CoAl7 (P2/m, No. 10) was studied in PBEsol, where its volume equals 15 Å³ per atom.
Au3Zn (R-3m, No. 166) was studied in PBEsol, where its volume equals 16 Å³ per atom. Experiment gives Au3Zn (Cmce) a volume of 16.26 Å³/atom (diffraction).
cubic ZnTe was studied in PET-MAD-S 1.6 (machine-learned potential), where its volume equals 29 Å³ per atom. As measured, it has a volume of 28.22 Å³/atom (diffraction).
Rb2MoCl6 (Fm-3m) was studied in PET-OMat-S (machine-learned potential), where its volume equals 30 Å³ per atom.
Within LDA, MgGeN2 (P-6m2, No. 187) is found to have a volume of 14 Å³ per atom.
Within PBEsol, Na3OCl (Pm-3m, No. 221) (biaxial ε∥ = +2%, (111) plane) is found to have a volume of 18 Å³ per atom. In the lab, unstrained Na3OCl (Pm-3m) shows a volume of 18.18 Å³/atom (diffraction).
TiHf2NbO8 (Pmmm, No. 47) (biaxial ε∥ = +2.4%, (100) plane) was studied in SevenNet-0 (machine-learned potential), where its volume equals 12 Å³ per atom.
Within PBE, GaScO3 (R3m, No. 160) is found to have a volume of 12 Å³ per atom.
PbZrO3 (Amm2) (+1.5% biaxial strain in the (100) plane) was studied in RPBE, where its volume equals 16 Å³ per atom. In the lab, unstrained PbZrO3 (Amm2) shows a volume of 14.36 Å³/atom (diffraction).
NbMoN2 (P-3m1, No. 164) (biaxial ε∥ = -1.2%, (10-10) plane) was studied in PBE, where its volume equals 10 Å³ per atom.
Within PBE, TaNbTe5 (Pm, No. 6) is found to have a volume of 36 Å³ per atom.
PdIn (Pm-3m) was studied in PBEsol, where its volume equals 17 Å³ per atom.
MgCuW2O8 (P2) was studied in PBEsol, where its volume equals 11 Å³ per atom.
Within PBEsol, L10 NiPt is found to have a volume of 13 Å³ per atom.
Within SevenNet-l3i5 (machine-learned potential), CuO (P42/mmc) (+1.2% biaxial strain in the (001) plane) is found to have a volume of 11 Å³ per atom. In experiments on unstrained CuO (C2/c), the volume is 10.13 Å³/atom (diffraction).
In2GaSbAs2 (Imm2) was studied in PBE, where its volume equals 30 Å³ per atom.
Fe2GaSb (P21, No. 4) (biaxial ε∥ = -1.6%, (001) plane) was studied in SevenNet-0 (machine-learned potential), where its volume equals 14 Å³ per atom.
Zr2NTe (P4/mmm) was studied in SevenNet-0 (machine-learned potential), where its volume equals 19 Å³ per atom.
Ni3B (Pnma, No. 62) was studied in LDA, where its volume equals 9 Å³ per atom. In the lab, it shows a volume of 9.48 Å³/atom (293 K, diffraction).
Within PBEsol, InGa2Sb2As (P3m1) (at 6 GPa) is found to have a volume of 26 Å³ per atom.
In2Ga2N3Sb (Amm2, No. 38) was studied in PET-OMAD-S (machine-learned potential), where its volume equals 17 Å³ per atom.
BiSb3Se4Te2 (Pm) (+1.6% biaxial strain in the (001) plane) was studied in PBE+D3, where its volume equals 30 Å³ per atom.
ferruccite (NaBF4) (Cmcm) (+1% biaxial strain in the (001) plane) was studied in PBE, where its volume equals 13 Å³ per atom. When unstrained NaBF4 (Cmcm) is measured, the volume is 12.11 Å³/atom (diffraction).
Sr2HfSnO6 (P4/mmm) (at 3 GPa) was studied in PET-MAD-S 1.6 (machine-learned potential), where its volume equals 13 Å³ per atom.
Within MACE-MPA-0 (machine-learned potential), NiPdGe (P4/nmm, No. 129) is found to have a volume of 14 Å³ per atom.
Within LDA, Ge4SnSeTe4 (P4mm) is found to have a volume of 27 Å³ per atom.
Within PBEsol, BiSc3N4 (C2/m, No. 12) is found to have a volume of 13 Å³ per atom.
Within PBE, HfS2 (I41/amd, No. 141) is found to have a volume of 24 Å³ per atom.
Within PBEsol, LiH (Fm-3m) (+1% biaxial strain in the (001) plane) is found to have a volume of 8 Å³ per atom. Experiment gives unstrained LiH (Fm-3m) a volume of 8.16 Å³/atom (diffraction).
HfSi7C8 (P3m1, No. 156) was studied in PET-OMat-S (machine-learned potential), where its volume equals 11 Å³ per atom.
HfNb (Pm-3m, No. 221) was studied in PET-OMAD-S (machine-learned potential), where its volume equals 19 Å³ per atom.
Within PET-OMat-S (machine-learned potential), LaAgO2 (R-3m, No. 166) (10 GPa) is found to have a volume of 18 Å³ per atom.